Crystal; Symmetry; Case; Method; Remark; Result; experimental value
hexagonal Ge2 Si1; P6_3/mmc; -; r²SCAN; -; calculated E_gap 0.00 eV; -
orthorhombic Al1 Co3 Ir1 Ti3; C222_1; -; PET-OMat-S (machine-learned potential); -; V/N 13.5 Å³ per atom; -
YAsS; Pnma; -; rev-vdW-DF2; -; V/N 20.8 Å³ per atom; -
rhombohedral Al4 As4 In3 Sb3; R3m; -; SevenNet-0 (machine-learned potential); -; frequency of the lowest Γ-point optical mode (negative values denote imaginary frequencies) 21.69 cm^-1; -
tetragonal Mg2 Y3; P4/mmm; at 6 GPa; LDA; -; calculated E_gap 0.00 eV; -
rhombohedral C2 Hf1 Si1; R3m; +2.25% [0001] uniaxial strain; r²SCAN; -; "a-axis length 3.284 Å; c 68.00 Å; crystallographic density Dx 7.233 g cm⁻³; average nearest-neighbor distance 1.998 Å; shortest center-to-vertex distance in the Si coordination polyhedron 1.904 Å; distance from Si to its farthest first-shell neighbor 1.994 Å"; -
C15 ZrFe2; Fd-3m; -; MACE-MPA-0 (machine-learned potential); -; V/N 14.7 Å³ per atom; volume 14.83 Å³/atom (diffraction)
C2H2N2S2; Pbca; at 3 GPa; GW (G0W0@r2SCAN); doubtful: the cells may differ in a second way, such as a distortion that only some of them made, so their differences needn't come from the stated change; calculated direct gap Eg,dir 4.648 eV; -
trigonal Ca1 Cl6 Rb1 Sb1; P312; -; HSE06; -; calculated E_gap 4.47 eV; -
monoclinic Co6 Cu2 Ir1 Ru6; Cm; -1.6% [001] uniaxial strain; PET-OMat-S (machine-learned potential); not the ground state; V/N 12.5 Å³ per atom; -
monoclinic Cu2 Ge1 Hg1 S3 Se1; Cm; -; AM05; -; V/N 20.7 Å³ per atom; -
orthorhombic Li1 O4 Sc1 Zn2; Ama2; -; r²SCAN; -; V/N 12.0 Å³ per atom; -
monoclinic Al4 Ba1 Se7; C2/c; -; HLE17; -; calculated direct gap Eg,dir 2.322 eV; -
Ba2Sr2Zn; I4/mmm; +2.25% uniaxial strain along [100]; PBEsol; -; V/N 45.3 Å³ per atom; -
trigonal Nb1 Se5 Te3 W3; P3m1; -; LDA; -; electronic DOS in a window of about ±0.4 eV centered on the Fermi energy 0.268 states/eV per atom; -
β-SnSe; -; under biaxial strain of +3% in the (001) plane; HSE06; -; electron band mass 0.21 m_e; -